Simulation summary

1. Ga5As4Sb in I-4m2: DFT-r2SCAN volume 23.9 Å³/atom
2. Ca₂CdSO₆ in R3̄: DFT (LDA) (remark: doubtful: it includes the strain energy of another functional's geometry) energy of formation -2.24 eV/atom
3. RbTaF₃ in Pm3̄m, -1.5% biaxial strain in the (001) plane: DFT-r2SCAN (remark: without LO-TO splitting) top optical phonon 484 cm-1
4. In₂Ga₃BSb₆ in Pmm2: DFT-PBEsol bulk modulus 53 GPa
5. Ti₅CN₄ in P6̄m2: DFT-PBEsol net moment 0.04 μB/atom
6. InGaAl2N4 in R-3m, at 20 GPa: PET-OMAD-S (machine-learned potential) mean lattice thermal conductivity at 300 K 18.91 W/(m K), lattice thermal conductivity across the c axis at 300 K 21.77 W/(m K), lattice thermal conductivity along the c axis at 300 K 13.18 W/(m K), mean lattice thermal conductivity at 300 K with a single isotope of each element 19.02 W/(m K)
7. W2Al2S5O3 in Imm2: DFT-HSE06 energy of formation -1.21 eV/atom
8. lead metastannate in Cmcm: DFT-PBEsol (remark: without LO-TO splitting) top optical phonon 609 cm-1
9. SrPt₂Al in R3̄m: DFT (LDA) energy of formation -0.89 eV/atom
10. Sn₆SiS₄O₄ in F4̄3m: rVV10 volume 21.6 Å³/atom
11. La₆InAgZn₄ in I4/mmm, -1.2% uniaxial strain along [001]: DFT-r2SCAN lowest optical phonon at the zone centre (negative if imaginary) 25.76 cm⁻¹
12. InGa3PSb3 in P3m1, -3% uniaxial strain along [1-100], other dimensions held: DFT-r2SCAN calculated band gap 0.00 eV
13. Ba₂SrW₂O₉ in R3̄m: BLYP volume 14.8 Å³/atom
14. Al₆PAs₅ in P4̄m2: r2SCAN0 calculated smallest direct gap 2.973 eV
15. AuScO₂ in R3̄m: DFT-PBEsol volume 13.5 Å³/atom
16. Pd₃Si in Pm3̄m: OFR2 density of states within about 0.2 eV of the Fermi level 0.287 states/eV per atom, mean Fermi velocity 2.351 10⁵ m/s
17. B₅Al₂P₄As₃ in R3m: PET-OMAD-S (machine-learned potential) lowest optical phonon at the zone centre (negative if imaginary) 58.27 cm⁻¹
18. molybdenum diboride in I4₁/amd: LAK energy of formation -0.26 eV/atom; vs experiment: MoB2 (hexagonal, P6/mmm): formation enthalpy = -96.2 kJ/mol (298 K)
19. MgGa₂Se₃Te in P1, +1.5% uniaxial strain along [010]: vdW-DF2 volume 30.4 Å³/atom
20. BeMgZn₂Te₄ in P4̄2m: BEEF-vdW mean electron mass 0.14 m_e
21. Sb₂S₂Te in R3̄m, -0.75% biaxial strain in the (0001) plane: rev-vdW-DF2 volume 26.7 Å³/atom
22. VCr3 in Fm-3m: DFT-PBEsol bulk modulus 263 GPa
23. NiCuAl₂ in P6̄m2: DFT-r2SCAN resistivity times mean free path, ρλ (in the basal plane) 10.64 10⁻¹⁶ Ω m², resistivity times mean free path, ρλ (along c) 9.697 10⁻¹⁶ Ω m²
24. Mg3HgO4 in P-6m2: AM05 volume 13.1 Å³/atom
25. cubic calcium ferrate(IV) in Pm3̄m, on the lattice of SrFeO3: PBEsol+SOC density of states within about 0.2 eV of the Fermi level 0.230 states/eV per atom, largest spin moment on one atom 2.863 μB, largest orbital moment on one atom, in size 0.024 μB; vs experiment: CaFeO3 (Pnma): ordered moment = 3.5 μB (for Fe, the larger of two Fe moments, in a spiral model, at 15 K, by neutron diffraction, on a powder)
26. Sr₆SnGeO₂ in Fm3̄m: DFT (LDA) elastic Debye temperature 328.7 K
27. CoNiGe₄ in R3̄m: MACE-MPA-0 (machine-learned potential) volume 15.5 Å³/atom
28. Ga₄AlP₅ in I4̄: DFT-r2SCAN (remark: doubtful) mean electron mass 0.33 m_e
29. BiSbSTeSe in Cm, -1% biaxial strain in the (100) plane: HSE06+D3(BJ) calculated smallest direct gap 0.629 eV
30. Na₂LiSb in Fm3̄m: r2SCAN+D4 (remark: doubtful: it includes the strain energy of another functional's geometry) energy of mixing from Li3Sb and Na3Sb in the Fm-3m structure 106.5 meV/atom
31. monoclinic yttrium orthoniobate: DFT (LDA) volume 11.6 Å³/atom; vs experiment: volume = 12.36 Å³/atom (diffraction)
32. Nb₂VRh in P4/mmm: DFT-HSE06 density of states within about 0.2 eV of the Fermi level 0.604 states/eV per atom, mean Fermi velocity 3.709 10⁵ m/s, elastic constant C11 284.7 GPa, elastic constant C12 221.5 GPa, elastic constant C13 158.4 GPa, elastic constant C33 342.3 GPa